Calculated properties

r²SCAN predicts that Ag$_{3}$In (I4/mmm, No. 139) has a colour CIELAB (L*) of 87, a colour CIELAB (a*) of 4, a colour CIELAB (b*) of -1 and a colour CIELAB (C*) of 4.
r²SCAN gives NbV$_{2}$ (P6$_{3}$/mmc, No. 194) a shear modulus of 44.7 GPa, a Young's modulus of 125 GPa, a Poisson ratio of 0.39, a density of 7.15 g/cm³, a hydrostatic bulk modulus of 196 GPa and a universal anisotropy index of 0.13.
r²SCAN + spin-orbit coupling predicts that Sc$_{2}$ZrFe (Imm2, No. 44) has a magnetic anisotropy constant of 0.23 MJ/m³ and a magnetic anisotropy energy of 0.12 meV per magnetic atom.
r²SCAN predicts that Fe$_{5}$Rh$_{6}$Cu (Cmmm, No. 65) has a volume of 13.3 Å³ per atom.
r²SCAN+U predicts that Na$_{3}$CoO$_{3}$ (P$\bar{1}$, No. 2) has a distance to the next valence band of its spin of 0.08 eV.
r²SCAN predicts that PrCoSi (P4/nmm) (remark: 4f levels left out) has a calculated band gap of 0.00 eV.
r²SCAN gives D022 hafnium trialuminide (I4/mmm, No. 139) a states at the Fermi level per eV per atom of its element (Hf 5d) of 0.67 and a states at the Fermi level per eV per atom of its element (Al 3p) of 0.13.
r²SCAN predicts that Sr$_{3}$Au$_{4}$Ga$_{2}$ (C2/m, No. 12) has a formation energy of -0.74 eV per atom.
HSE predicts that Li2WBr6 (R-3) has a calculated band gap of 0.98 eV.
r²SCAN predicts that LuFe$_{4}$Ge$_{2}$ (Pnnm, No. 58) has a nearest neighbours (Fe–Fe) of 2.39 Å, a nearest neighbours (Fe–Ge) of 2.41 Å and a nearest neighbours (Lu–Ge) of 2.94 Å.
r²SCAN predicts that Y2CoNiB2N2 (P-4m2) has a volume of 11.2 Å³ per atom.
r²SCAN gives Sc$_{4}$AsTe$_{2}$S (P2/m, No. 10) a wavelength (dip in reflectance) of 470 nm and a reflectance (dip in reflectance) of 27 %.
r²SCAN predicts that CoPtZn$_{2}$ (P4/mmm, No. 123) has a mean Bader charge (Co) of 0.22 e, a mean Bader charge (Pt) of -1.02 e and a mean Bader charge (Zn) of 0.40 e.
Experimentally, In2S3 (I41/amd) has a bulk modulus of 63 GPa (powder, high-pressure X-ray diffraction). Experimentally, In2S3 (spinel, Fd-3m) has a pressure slope of the gap of 76 meV/GPa (298 K, indirect gap, optical absorption). r²SCAN predicts that indium sulfide (Fddd, No. 70) has a gap slope with pressure of -36.3 meV/GPa, a calculated gap slope with log volume of 1.87 eV, a calculated least direct gap slope with log volume of 0.20 eV and a hydrostatic bulk modulus of 51.4 GPa.
r²SCAN predicts that Na6MgS4 (P63mc) has an energy above hull of 0.0 meV/atom, a cohesive energy of 3.17 eV/atom and a density of 1.98 g/cm³.
r²SCAN gives Mn$_{4}$Pd$_{5}$Au (C2/m, No. 12) a states at the Fermi level of 0.18 per eV per atom.
r²SCAN predicts that CaLaAuIn (F-43m) has a states at the Fermi level of 0.67 per eV per atom.
r²SCAN+U predicts that CuCoAlO4 (No. 91) has a field gradient Vzz (Cu) of 0.90 ×10²¹ V/m², a field gradient's asymmetry (Cu) of 0.01, a quadrupole coupling size (Cu) of 4.78 MHz, a highest NQR line (Cu) of 2.39 MHz, a field gradient Vzz (Co) of -1.70 ×10²¹ V/m² and a field gradient's asymmetry (Co) of 0.59.
r²SCAN gives Ti8FeGa2 (Immm) a formation energy of -0.24 eV per atom.
r²SCAN shifted to the HSE06 gap + spin-orbit coupling predicts that BiMgS$_{2}$Br (C2/m, No. 12) has a calculated onset above band gap of 0.06 eV, an onset of direct absorption at 10 per μm of 2.73 eV, a direct absorption at 589 nm of 0.00 per μm and an efficiency of an ideal solar cell 0.5 μm thick by direct absorption of 10.9 %.
r²SCAN gives LiTlInF$_{6}$ (P312, No. 149) a magnetic moment of 0.00 μB per atom.
r²SCAN predicts that Er5Ge3C (P63/mcm) has a wavelength (dip in reflectance) of 650 nm and a reflectance (dip in reflectance) of 40 %.
r²SCAN+rVV10 shifted to the HSE06 gap gives lithium aluminum layered double hydroxide chloride (P6$_{3}$/mcm, No. 193) a refractive index at long wavelengths of 1.53, an electronic permittivity of 2.35, a refractive index at 589 nm of 1.55, a birefringence at long wavelengths of 0.048, a birefringence at 589 nm of 0.048 and a Abbe number of 67.
r²SCAN+U gives Ac2CuO4 (I4/mmm) a field gradient Vzz (Cu) of -12.1 ×10²¹ V/m², a field gradient's asymmetry (Cu) of 0.00, a quadrupole coupling size (Cu) of 64.3 MHz, a highest NQR line (Cu) of 32.2 MHz, a field gradient Vzz (Ac) of -32.0 ×10²¹ V/m² and a field gradient's asymmetry (Ac) of 0.00.